Compound & Symmetry & System & Method & Remark & Result & measured \\
\hline
hexagonal PdIrRe6 & P-6m2 & - & DFT-PBE & - & formation energy from the elements -0.1 eV atom⁻¹ & - \\
cubic ordered Ba0.75Sr0.25Te & Pm-3m & - & DFT-PBEsol & - & direction-averaged hole mass m_h (harmonic mean) 0.353 mₑ & - \\
hexagonal Gd2O3 & - & - & DFT-PBEsol & - & largest local spin magnetic moment μ_spin 6.778 μ_B; energy difference ΔE with respect to the C2/m phase 6.72 meV per atom & - \\
Te-I & - & - & DFT-PBEsol & - & lowest zone-centre optic mode frequency (negative when imaginary) 80.83 cm⁻¹ & - \\
monoclinic Zn4CdMg3O8 & Pm & at p = 6 GPa & DFT-PBE & - & lattice parameter a 5.225 angstrom; b-axis lattice constant 6.608 angstrom; cell length c 5.670 angstrom; density ρ 4.876 g/cm^3; mean NN distance 1.970 angstrom; shortest O nearest-neighbour distance 1.925 angstrom & - \\
Cr2CdS4 thiospinel & - & FM ordering & DFT-HSE06 & - & largest local spin magnetic moment μ_spin 2.877 μ_B & Cr2CdS4 (normal cubic spinel, Fd-3m): ordered moment = 3 μB (single crystal, for Cr, 2 K, SQUID magnetometry) \\
rhombohedral CoAgOS & R3m & - & DFT-PBE & doubtful: the gap is so narrow that the bands may be inverted & direction-averaged hole mass m_h (harmonic mean) 2.252 mₑ & - \\
rhombohedral Nb3Hf2C5 & R-3m & - & MACE-MPA-0 (machine-learned potential) & - & Voigt–Reuss–Hill shear modulus 186.9 GPa; VRH-averaged elastic modulus E 466.3 GPa; c11 537.6 GPa; c12 169.4 GPa; c13 200.7 GPa; c33 555.0 GPa & - \\
tetragonal ordered W0.75Mo0.25O3 & P4/mmm & - & DFT-PBEsol & - & mean atomic volume 14 Å³ per atom & - \\
Mo2Pt3Pd & Pmm2 & +2% biaxial strain in the (001) plane & DFT-PBEsol & - & electronic DOS in a window of about ±0.2 eV centered on the Fermi energy 0.639 states/eV per atom; energy difference ΔE with respect to the unstrained lattice 20.19 meV per atom; average in-plane stress (tensile positive) 10.80 GPa & - \\
HfZrS2Se2 & P3m1 & - & DFT (LDA) & doubtful: it includes the strain energy of another functional's geometry & formation energy from the elements -1.5 eV atom⁻¹ & - \\
orthorhombic Pb3SSe2 & Immm & - & DFT-r2SCAN & - & computed minimum vertical band gap 0.668 eV & - \\
WGe2 & I4/mmm & - & SevenNet-l3i5 (machine-learned potential) & - & lowest zone-centre optic mode frequency (negative when imaginary) 121.8 cm⁻¹ & - \\
Sn3S2Te3Se & - & sheet & DFT (LDA) & doubtful & VBM depth below vacuum 5.5 eV & - \\
monoclinic Fe2Ag4K2O5 & P21/c & - & PBE+U & - & mean atomic volume 18 Å³ per atom & - \\
monoclinic GeSi2N4 & Pm & uniaxial strain ε = +1% along [100] & DFT-PBE & doubtful & direction-averaged hole mass m_h (harmonic mean) 1.270 mₑ & - \\